First-principles data

According to DFT-LDA, a neutral Sc interstitial (Sc_i) in monoclinic ScInSi2O7 (No. 5) (33-atom simulation cell) has a total magnetization of the cell of 1 Bohr magnetons and a largest single-site spin moment (m_max) of 0.401 Bohr magnetons.
At the GGA-PBEsol level, orthorhombic VWN2 (No. 44) shows a density of states N(E) averaged over approximately EF ± 0.2 eV of 0.492 states/eV per atom, a ⟨vF⟩ of 4.104 10⁵ m/s, a modulus of rigidity (Hill average) of 250.7 GPa, a Hill-averaged Young's modulus of 618.2 GPa, a Poisson's ratio (Voigt–Reuss–Hill average) of 0.233 and a polycrystalline longitudinal sound velocity of 7.806 km/s.
According to PBE+D3(BJ), the (11-20) surface of InGaNAs (P3m1) (7.5 Å film) has a valence band maximum below the vacuum level of 5.00 eV.
According to MACE-MPA-0 (machine-learned potential), the (010) surface of CoNiB (Ima2) (9.8 Å film) has an E_surf of 3.11 J m⁻².
According to PBE+D3(BJ), a neutral vacant I site (Va_I) (next to 1 Cd and 1 Hg) in tetragonal ordered Cd0.25Hg0.75I2 (No. 111) (24-atom simulation cell) has a calculated HOMO-LUMO energy gap ΔEHL of 0.225 eV.
At the GGA-PBEsol level, a rutile tungsten dioxide(100) slab (film 12.5 angstroms in thickness) (remark: doubtful: it includes the strain energy of another functional's geometry) shows an E_surf of 1.72 J m⁻².
At the GGA-PBEsol level, a neutral H interstitial in rock-salt InN (Fm-3m) (32-atom cell) shows a maximum host-atom displacement Δr_max of 0.234 Å.
According to GGA-PBE, a tetragonal Na2ClF(110) slab (No. 123) (film 10.6 angstroms in thickness) has a calculated bandgap energy of 5.02 eV.
At the PBE+D3(BJ) level, MgZnO2 (P3m1) shows a calculated largest gap near EF of 1.662 eV and a calculated HOMO-LUMO energy gap ΔEHL of 1.662 eV. Experimentally, MgZnO2 (alloy, P63mc) has a band gap of 4.5 eV (film).
According to r2SCAN+rVV10, stishovite (SiO2) (P42/mnm) has a calculated largest gap near EF of 6.487 eV and a calculated HOMO-LUMO energy gap ΔEHL of 6.487 eV. Experimentally, it has an optical gap of 8.75 eV (single crystal, 290 K, optical absorption threshold).
At the GGA-PBEsol level, trigonal Rb4IrCuC4 (No. 164) shows a mh* (harmonic average over directions) of 0.600 m0.
At the r²SCAN level, the (110) surface of antifluorite Li2S (Fm-3m) (10.1 Å film) (remark: doubtful) shows a minimum nearest-neighbour distance of 2.374 Å.
At the GGA-PBEsol level, substitutional In on the Cd site (In_Cd) in zinc-blende cadmium selenide (1-in-16 replacement) (remark: doubtful) shows a calculated largest gap near EF of 0.378 eV. Measurements on undoped CdSe (sphalerite, F-43m) find a band gap of 1.7 eV (300 K, direct).
According to HSE06@PBE, portlandite (CaH2O2) has a calculated bandgap energy of 6.12 eV.
At the HSE level, a neutral W-on-S antisite in a sheet of WSSe (36-atom cell) (remark: doubtful) shows a calculated largest gap near EF of 1.145 eV.
At the GGA-PBE level, the (110) surface of zinc-blende CdTe (F-43m) (13.9 Å film) (remark: doubtful: it includes the strain energy of another functional's geometry) shows an E_surf of 0.20 J m⁻².